{"compound": "TiNbSi₄", "space_group": "F222, no. 22", "system": "under uniaxial strain of +1.5% in the [001] direction", "method": "DFT-PBEsol", "density of states within about 0.2 eV of the Fermi level [states/eV per atom]": 0.270, "uniaxial stress, positive in tension [GPa]": 5.883}
{"compound": "Zr₂HfCN₂", "space_group": "P3m1, no. 156", "system": "in the Ti₂HfCN₂ lattice", "method": "DFT-PBE", "density of states within about 0.2 eV of the Fermi level [states/eV per atom]": 0.256}
{"compound": "Nb2Cr2CN", "space_group": "P4mm", "system": "-1.5% uniaxial strain along [100]", "method": "DFT-PBEsol", "density of states within about 0.2 eV of the Fermi level [states/eV per atom]": 0.393, "energy relative to the unstrained cell [meV/atom]": 3.645, "uniaxial stress, positive in tension [GPa]": -7.031}
{"compound": "CsAgF₃", "space_group": "I4/mcm, no. 140", "system": "-3.6% biaxial strain parallel to (100), zero out-of-plane strain", "method": "DFT-r2SCAN", "density of states within about 0.2 eV of the Fermi level [states/eV per atom]": 0.201, "energy relative to the unstrained cell [meV/atom]": 23.97, "mean in-plane stress, positive in tension [GPa]": -6.205}
{"compound": "TaAl", "space_group": "P4/mmm, no. 123", "system": "under uniaxial strain of -1% in the [001] direction", "method": "DFT-PBE", "density of states within about 0.2 eV of the Fermi level [states/eV per atom]": 0.390, "energy relative to the unstrained cell [meV/atom]": 1.048, "uniaxial stress, positive in tension [GPa]": -1.664}
{"compound": "Ti3NbB4", "space_group": "Pm", "method": "DFT-PBE", "density of states within about 0.2 eV of the Fermi level [states/eV per atom]": 0.468}
{"compound": "NbWS2Te2", "space_group": "P3m1", "system": "+1% uniaxial strain along [1-100], other dimensions held", "method": "DFT (LDA)", "density of states within about 0.2 eV of the Fermi level [states/eV per atom]": 0.646}
{"compound": "Ti₂NbCu₃", "space_group": "P3m1, no. 156", "system": "15 GPa", "method": "DFT-PBEsol", "density of states within about 0.2 eV of the Fermi level [states/eV per atom]": 0.950}
{"compound": "ordered WZr₀.₅Ti₀.₅N₂", "space_group": "Cmmm, no. 65", "system": "2 GPa", "method": "DFT (LDA)", "density of states within about 0.2 eV of the Fermi level [states/eV per atom]": 0.490}
{"compound": "AgIn", "space_group": "P3m1, no. 156", "system": "+1.6% isotropic strain within the (0001) plane", "method": "DFT-PBEsol", "remark": "doubtful: the k-mesh, or the interpolation on it, may be too coarse", "density of states within about 0.2 eV of the Fermi level [states/eV per atom]": 0.338}
{"compound": "AuCd₃", "space_group": "Pm3̄m, no. 221", "method": "LAK", "density of states within about 0.2 eV of the Fermi level [states/eV per atom]": 0.260, "mean Fermi velocity [10⁵ m/s]": 14.43}
{"compound": "FeNiB₂", "space_group": "I4̄m2, no. 119", "method": "DFT-r2SCAN", "density of states within about 0.2 eV of the Fermi level [states/eV per atom]": 0.462, "spin polarisation near the Fermi level [%]": 14.76, "largest spin moment on one atom [μB]": 1.630}
{"compound": "ZnGePAs", "space_group": "R3m, no. 160", "system": "-1% isotropic strain within the (0001) plane", "method": "DFT-PBE", "density of states within about 0.2 eV of the Fermi level [states/eV per atom]": 0.223, "mean Fermi velocity [10⁵ m/s]": 4.471, "energy relative to the unstrained cell [meV/atom]": 2.116, "mean in-plane stress, positive in tension [GPa]": -1.440}
{"compound": "AgHgI₂", "space_group": "P3m1, no. 156", "method": "PBE+SOC", "density of states within about 0.2 eV of the Fermi level [states/eV per atom]": 0.925, "mean Fermi velocity [10⁵ m/s]": 1.616}
{"compound": "rock-salt zirconium mononitride", "space_group": "Fm3̄m, no. 225", "method": "AM05", "density of states within about 0.2 eV of the Fermi level [states/eV per atom]": 0.320, "mean Fermi velocity [10⁵ m/s]": 10.58, "shear modulus (Hill average) [GPa]": 163.4, "Young's modulus (Hill average) [GPa]": 408.1, "elastic constant C11 [GPa]": 590.7, "elastic constant C12 [GPa]": 110.2, "experiment": "shear modulus = 157 GPa (cubic rocksalt), Young's modulus = 510 GPa (fcc), C11 = 471 GPa (295 K, neutron scattering), C12 = 88 GPa (rock salt)"}
{"compound": "VTiCN", "space_group": "R3m, no. 160", "system": "under uniaxial strain of +2.4% in the [0001] direction", "method": "DFT-PBEsol", "density of states within about 0.2 eV of the Fermi level [states/eV per atom]": 0.410, "mean Fermi velocity [10⁵ m/s]": 4.264, "energy relative to the unstrained cell [meV/atom]": 7.631, "uniaxial stress, positive in tension [GPa]": 11.50}
{"compound": "RhCo2", "space_group": "P-3m1", "system": "+2% biaxial strain in the (0001) plane", "method": "PBE+rVV10L", "density of states within about 0.2 eV of the Fermi level [states/eV per atom]": 1.150, "spin polarisation near the Fermi level [%]": -8.10, "largest spin moment on one atom [μB]": 1.682}
{"compound": "Pd2Au", "space_group": "Immm", "system": "+6.75% shear strain between [100] and [010]", "method": "DFT-PBE", "density of states within about 0.2 eV of the Fermi level [states/eV per atom]": 1.360, "energy relative to the unstrained cell [meV/atom]": 15.90, "shear stress [GPa]": 4.666}
{"compound": "ordered Sn₀.₂₅Ge₀.₇₅", "space_group": "P3m1, no. 156", "system": "+0.5% isotropic strain within the (112̄0) plane", "method": "DFT-r2SCAN", "density of states within about 0.2 eV of the Fermi level [states/eV per atom]": 0.047, "energy relative to the unstrained cell [meV/atom]": 0.429, "mean in-plane stress, positive in tension [GPa]": 0.702}
{"compound": "hexagonal close-packed yttrium", "method": "PBE+SOC", "density of states within about 0.2 eV of the Fermi level [states/eV per atom]": 1.982, "mean Fermi velocity [10⁵ m/s]": 2.578}
{"compound": "NbAg", "space_group": "Cmmm, no. 65", "system": "in the MoAg lattice", "method": "DFT-PBEsol", "density of states within about 0.2 eV of the Fermi level [states/eV per atom]": 0.778, "mean Fermi velocity [10⁵ m/s]": 6.036}
{"compound": "Sr₂ZrNbO₆", "space_group": "P4/mmm, no. 123", "system": "in the Sr₂ZrMnO₆ lattice", "method": "DFT-PBE", "density of states within about 0.2 eV of the Fermi level [states/eV per atom]": 0.187}
{"compound": "SnPb4Ge5", "space_group": "I-4", "method": "AM05", "density of states within about 0.2 eV of the Fermi level [states/eV per atom]": 0.132}
{"compound": "SiGe", "space_group": "P63/mmc", "method": "GFN1-xTB (tight binding)", "density of states within about 0.2 eV of the Fermi level [states/eV per atom]": 0.494, "mean Fermi velocity [10⁵ m/s]": 6.309, "energy relative to the P63mc structure [meV/atom]": 363.7}
{"compound": "ordered Zr₀.₅Ti₀.₅N", "space_group": "P3̄m1, no. 164", "system": "in the ZrMoN₂ lattice", "method": "PW91", "density of states within about 0.2 eV of the Fermi level [states/eV per atom]": 0.526, "mean Fermi velocity [10⁵ m/s]": 3.785}
{"compound": "A15 trichromium silicide", "system": "+1% isotropic strain within the (110) plane", "method": "DFT-r2SCAN", "density of states within about 0.2 eV of the Fermi level [states/eV per atom]": 0.662, "energy relative to the unstrained cell [meV/atom]": 3.786, "mean in-plane stress, positive in tension [GPa]": 5.259}
{"compound": "ordered Ba₀.₅Sr₀.₅TiS₃", "space_group": "P6̄m2, no. 187", "method": "DFT-PBE", "remark": "doubtful", "density of states within about 0.2 eV of the Fermi level [states/eV per atom]": 0.200}
{"compound": "AuYO₂", "space_group": "P3m1, no. 156", "system": "in the AuBiO₂ lattice", "method": "DFT-PBEsol", "density of states within about 0.2 eV of the Fermi level [states/eV per atom]": 0.338, "mean Fermi velocity [10⁵ m/s]": 2.179}
{"compound": "Ni₂BiBr", "space_group": "R3̄m, no. 166", "system": "2 GPa", "method": "DFT (LDA)", "density of states within about 0.2 eV of the Fermi level [states/eV per atom]": 0.618, "mean Fermi velocity [10⁵ m/s]": 3.895}
{"compound": "Cu₃Se₂", "space_group": "Cmm2, no. 35", "method": "DFT-PBE", "remark": "doubtful: it relaxed to a cell whose proportions differ from the given one's by over 8%", "density of states within about 0.2 eV of the Fermi level [states/eV per atom]": 0.856}
{"compound": "SnSeTe", "space_group": "P3m1, no. 156", "system": "-2.25% strain along the [11̄00] axis, no transverse cell relaxation", "method": "PBE+D3(BJ)", "density of states within about 0.2 eV of the Fermi level [states/eV per atom]": 0.495, "mean Fermi velocity [10⁵ m/s]": 7.021, "energy relative to the unstrained cell [meV/atom]": 3.745, "uniaxial stress, positive in tension [GPa]": -1.987}
{"compound": "HfNb3Si4", "space_group": "Pm", "system": "+2.4% uniaxial strain along [100], other dimensions held", "method": "DFT-PBEsol", "density of states within about 0.2 eV of the Fermi level [states/eV per atom]": 0.536}